Calculated properties

crystal  space group  system  functional  remark  result  observed
C7H5I2NO2  P-1  -  rVV10  -  K_0 15 GPa  -
VAu2  Cmcm  +3.6% biaxial strain in the (010) plane  r²SCAN  -  density of electronic states g(E) within roughly 0.4 eV on either side of the Fermi level 0.529 states/eV per atom  -
PtCo2PdGe2  #38  -  r²SCAN  -  atomic volume 13.9 Å3/atom  -
monoclinic TaBiBa2O6  -  +1.5% axial strain along [001] at fixed cross-section  r²SCAN  -  optical absorption threshold at 10 per micron 3.651 eV; reflectance at 589 nm 16.78 %; n at 589 nm 2.387; imaginary refractive index (589 nm) 0.000; n at 193 nm 1.840; imaginary refractive index (193 nm) 1.490  -
RhBaSO6  #149  [0001], [11-20] shear strain component = +0.75%  HSE  -  largest local spin magnetic moment μ_spin 0.643 μB  -
GaHf4C2Te  #187  -  HSE  doubtful: it includes the strain energy of another functional's geometry  E_form -0.91 eV per atom  -
RuTlRbF6  #216  -  SevenNet-l3i5 (machine-learned potential)  without LO-TO splitting  highest phonon wavenumber at q = 0 (without LO–TO splitting) 536 1/cm  -
Eu2H3Cl  #164  under biaxial strain of +2.4% in the (0001) plane, other dimensions fixed  DFT-LDA  -  largest local spin magnetic moment μ_spin 6.809 μB  -
PtNi  #10  under uniaxial strain of +2% in the [001] direction  GGA-PBEsol  -  density of electronic states g(E) within roughly 0.4 eV on either side of the Fermi level 1.483 states/eV per atom; spin polarisation in the vicinity of the Fermi level -41.71 %; largest local spin magnetic moment μ_spin 0.757 μB; strain energy 3.869 meV atom⁻¹; tension-positive uniaxial stress 4.788 GPa  unstrained Ni0.5Pt0.5 (alloy, Fm-3m): ordered moment = 0.28 μB (for Ni, magnetic diffuse neutron scattering)
C8H5ClN4  #2  under biaxial strain of +1% in the (001) plane, other dimensions fixed  CHGNet 0.3.0+D3(BJ) (machine-learned potential)  -  strain energy 0.851 meV atom⁻¹; average in-plane stress (tensile positive) 0.259 GPa  -
Pt2SnHfS8  #10  biaxial ε_∥ = -1%, (001) plane  DFT-LDA  -  density of electronic states g(E) within roughly 0.4 eV on either side of the Fermi level 0.246 states/eV per atom  -
Al2TiLa3O9  #164  biaxial ε_∥ = +3%, (11-20) plane  PBEsol+DMFT  -  max. long-lived d moment (PM state) 0.903 μB; largest instantaneous d-shell magnetic moment 1.357 μB  -
Al4CoRhPt2  #65  -  r²SCAN  -  atomic volume 13.4 Å3/atom  -
Al2W3Ti3C4  #156  under uniaxial strain of -0.8% in the [0001] direction  LAK  -  density of electronic states g(E) within roughly 0.4 eV on either side of the Fermi level 0.362 states/eV per atom  -
TiCaAs2O8  #12  -  GGA-PBEsol  -  E_form -2.06 eV per atom  -
B2S2O9  #5  biaxial ε_∥ = +1%, (001) plane  DFT-LDA  -  calculated direct gap E_g,dir 7.282 eV  -